| Crystal | Space group | System | Theory | Result | measured |
|---|---|---|---|---|---|
| ScAlN2 | P3m1, no. 156 | - | GGA-PBEsol | computed electronic band gap 2.8 eV | - |
| EuBi2O4Br | P4/mmm, no. 123 | (001) plane strained biaxially by +1.2% | PET-OMat-S (machine-learned potential) | volume per atom 19 Å^3/atom | unstrained EuBi2O4Br (P4/mmm): volume 17.46 Å³/atom (diffraction) |
| Fe3Co2Ni | P4/mmm | - | MEAM (force field) | volume per atom 12 Å^3/atom | - |
| SnSi2Ge3 | P3m1, no. 156 | +0.8% [1-100] uniaxial strain | PET-OMAD-S (machine-learned potential) | total energy per atom referenced to zero strain 0.424 meV atom⁻¹; uniaxial stress σ (positive in tension) 0.723 GPa | - |